HSE12s run on tetragonal Ir3ZnGa2 (P4/mmm) finished: average volume per atom = 14 A^3/atom
HISS+SOC run on SrCa4CdS6 (C2/m) finished: calculated Eg (direct) = 4.283 eV, hole effective mass (harmonic mean over directions) = 0.637 m_e
r2SCAN+rVV10 run on Mg2PdAg (Fm-3m) finished: average volume per atom = 17 A^3/atom
hybrid DFT (HSE06) run on triclinic LiLa2TaS4O2 (P1) finished: electron effective mass = 0.91 m_e
GFN1-xTB (tight binding) run on BN (P-6m2) (remark: without LO-TO splitting) finished: top zone-centre optical mode = 1255 cm⁻¹; vs measured: BN (hexagonal, AA' stacking, P63/mmc): highest zone-centre phonon 1366 cm⁻¹ (Raman spectroscopy)
MS-B86bl run on CrB-type YGe, under uniaxial strain of -3.6% in the [100] direction, other dimensions fixed finished: N(E) within ~0.2 eV of EF = 0.503 states/eV per atom, average band velocity magnitude at EF = 4.622 10⁵ m/s, uniaxial stress (tension positive) = -6.088 GPa
DFT (LDA) run on tetragonal TaWRu3Co3 (P4mm) finished: formation energy from the elements = -0.1 eV atom⁻¹
DFT (r2SCAN) run on cubic RhNi7 (Fm-3m) finished: calculated VBM–CBM gap = 0.0 eV